Calculated properties

Q: What does HSEsol give for an orthorhombic ordered ZnS₀.₆Se₀.₂Te₀.₂(010) slab in Imm2, no. 44 (5.9 Å thick film)?
A: The ionization energy is 5.72 eV.

Task: estimate the r²SCAN result for P_{O} in anatase-type stannic oxide (1 of 20 replaced).
Answer: net spin moment of the cell 1 μB and largest spin moment on one atom 0.460 μB

Q: What does r²SCAN give for Pb_{Sb} in rhombohedral Pt₂Bi₃Sb in R3̄, no. 148 (1 of 4 replaced)?
A: The substitution energy is 0.49 eV.

Task: estimate the PBEsol result for a Heusler LiPd₂Ge(110) slab in Fm3̄m, no. 225 (8.5 Å thick film).
Answer: surface energy 1.00 J/m2

Q: What does optB88-vdW give for Sb_{S} in tetragonal RbLiS in P4/nmm, no. 129 (1 of 8 replaced)?
A: The net spin moment of the cell is 1 μB and the largest spin moment on one atom is 0.586 μB.

Task: estimate the PBEsol result for a monoclinic ordered Sn₀.₂₅Si₀.₇₅(100) slab in P2/m, no. 10 (H-terminated 22.8 Å slab).
Answer: theoretical band gap 0.18 eV

Task: estimate the PBE result for a hexagonal ordered Ta₀.₅Nb₀.₅C(112̄0) slab in P6̄m2, no. 187 (9.1 Å thick film) (remark: doubtful: it includes the strain energy of another functional's geometry).
Answer: surface energy 2.65 J/m2

Q: What does LDA give for a neutral Si vacancy in CrSi2 in P6422 (27-atom cell) (remark: doubtful)?
A: The net spin moment of the cell is 1.925 μB.

Task: estimate the PBE+D3(BJ) result for Sn_{Sb} in trigonal cesium antimony bromide (1 of 4 replaced) (remark: doubtful: the moment doesn't fit the electron count, so bands are partly filled on this k-mesh).
Answer: net spin moment of the cell 0.779 μB and largest spin moment on one atom 0.189 μB

Q: What does PBEsol give for an orthorhombic ScNbSiGe(010) slab in Pmc2₁, no. 26 (15.5 Å thick film)?
A: The mean distance to the nearest neighbour is 2.562 Å, the distance between the film's outermost nuclei is 14.71 Å and the shortest distance between two atoms is 2.478 Å.

Q: What does LDA+U give for V_{Ni}⁰ in rutile-type nickel(II) fluoride (24 atoms per supercell) (remark: doubtful: the moment doesn't fit the electron count, so bands are partly filled on this k-mesh)?
A: The net spin moment of the cell is 3.232 μB and the largest spin moment on one atom is 1.934 μB.

Q: What does LDA give for monoclinic Bi₃SbTe₆ in Cm, no. 8?
A: The theoretical widest gap near the Fermi level is 0.264 eV and the theoretical gap between filled and empty levels is 0.264 eV.

Q: What does SevenNet-0+D3(BJ) (machine-learned potential) give for V_{Mg}⁰ (site 1 of 3) in trigonal ordered Mg₀.₅Zn₀.₅O in P3m1, no. 156 (48-atom supercell, elemental reference states)?
A: The formation energy is 6.98 eV.

Task: estimate the vdW-DF-C09 result for a tetragonal CaLaAlO₄(100) slab in I4mm, no. 107 (5.6 Å thick film) (remark: doubtful: it includes the strain energy of another functional's geometry).
Answer: surface energy 1.81 J/m2

Task: estimate the PBEsol result for V_{Sn}⁰ (next to 4 Ge) in trigonal ordered Sn₀.₂₅Ge₀.₆₂₅Si₀.₁₂₅ in P3m1, no. 156 (32 atoms per supercell).
Answer: mean outward shift of the defect site's first shell of neighbours -0.530 Å and largest shift of a host atom 0.600 Å

Task: estimate the r2SCAN+rVV10 result for a face-centered cubic elemental silver(111) slab (7.2 Å thick film).
Answer: work function 4.65 eV
In the lab, the (111) surface of Ag (Fm-3m) shows a work function of 4.6 eV (fcc, (111) face, 300 K, UPS secondary electron cutoff).